Calculated properties

crystal; symmetry; case; functional; remark; n; Δn; experiment
orthorhombic Sb2Se3; -; r2SCAN+rVV10 optimized structure; r²SCAN with spin-orbit coupling; by independent particles and with the shift to HSE06's gap, at long wavelengths; 3.92; 0.703; refractive index 5.132 (at 633 nm, crystalline state, ellipsometry)
BiTeI; #156; -; HSEsol; of the electrons alone, at long wavelengths; 3.25; 0.791; -
CaF2; Fm-3m; on the r2SCAN structure; r²SCAN with independent particles and r²SCAN's gap, at 589 nm; -; 1.51; 0.000; "refractive index 1.434 (at 589 nm); CaF2 (Fm-3m): size of the birefringence 0.0025 (evaporated film, from columnar microstructure, optic axis normal to film)"
Ba2TbNbO6; #87; -; DFT (LDA); of the electrons alone, at long wavelengths; 2.22; 0.0248; -
zinc-blende CuCl; -; r2SCAN-optimized structure; r²SCAN with independent particles and r²SCAN's gap; at long wavelengths; 2.17; 0.000; refractive index 1.9 (at 10000 nm)
corundum-type Mg4Ta2O9; P-3c1; -; DFT-r2SCAN; of the electrons alone, at long wavelengths; 1.88; 0.0170; -
cubic BaF2; #225; -; r²SCAN0; of the electrons alone, at long wavelengths; 1.47; 0.000; refractive index 1.475 (at 589 nm, 298 K)
cubic AlP; -; r2SCAN-optimized structure; r²SCAN with independent particles and HSE06's gap, at 589 nm; -; 2.90; 0.000; refractive index 3 (zincblende, at 500 nm)
zinc-blende ZnS; F-43m; -; BLYP; of the electrons alone, at long wavelengths; 2.45; 0.000; "refractive index 2.35 (sphalerite, at 589 nm); ZnS (wurtzite, P63mc): size of the birefringence 0.004 (single crystal, at 1400 nm)"
cubic double perovskite Ba2MgWO6; -; -; DFT (LDA); of the electrons alone, at long wavelengths; 2.15; 0.000; -
double perovskite Ba2ZnWO6; -; -; DFT (LDA); of the electrons alone, at long wavelengths; 2.24; 0.000; -
beta-Bi2Mo2O9; -; -; r²SCAN0; of the electrons alone, at long wavelengths; 2.10; 0.0350; -
LaPO4; P21/c; -; DFT-PBE; of the electrons alone, at long wavelengths; 1.88; 0.0697; refractive index 1.787 (monazite, at 589 nm, middle principal value)
ZrTe3O8; Ia-3; -; HSE06+D3; of the electrons alone, at long wavelengths; 2.05; 0.000; -
wakefieldite (YVO4); -; -; HSE06+D3; of the electrons alone, at long wavelengths; 1.94; 0.173; refractive index 2.1 (tetragonal, single crystal, average index), size of the birefringence 0.23 (tetragonal, single crystal, at 589 nm)
cubic BaZrO3; Pm-3m; on the r2SCAN structure; r²SCAN with independent particles and HSE06's gap, at 589 nm; -; 2.08; 0.000; -
CdI2-type CoBr2; -; using the Hubbard-U-corrected r2SCAN-rVV10 structure; r²SCAN+U+rVV10 with independent particles and r²SCAN+U+rVV10's gap, at 589 nm; -; 2.22; 0.0836; -
hexagonal perovskite Ba3MgSb2O9; -; -; PBE+D3; of the electrons alone, at long wavelengths; 2.00; 0.0364; -
chalcopyrite CuInTe2; -; r2SCAN+rVV10 optimized structure; r²SCAN with spin-orbit coupling; by independent particles and with the shift to HSE06's gap, at long wavelengths; 3.24; 0.0885; refractive index 3.05 (300 K, long-wavelength limit)
ferroelectric LiNbO3; R3c; on the r2SCAN+D4 structure; DFT-r2SCAN; of the electrons alone, at long wavelengths; 2.22; 0.0541; refractive index 2.286 (trigonal, at 633 nm), size of the birefringence 0.09 (single crystal, at 589 nm)
CaTa4O11; P6322; -; BLYP; of the electrons alone, at long wavelengths; 2.27; 0.0504; -
SrGeO3; #221; -; PBE0; of the electrons alone, at long wavelengths; 1.99; 0.000; -
cubic NaClO3; -; -; DFT-HSE06; of the electrons alone, at long wavelengths; 1.48; 0.000; refractive index 1.513 (at 656.3 nm, 298 K)
chalcopyrite CdSiAs2; -; -; DFT-PBE; of the electrons alone, at long wavelengths; 3.78; 0.0590; -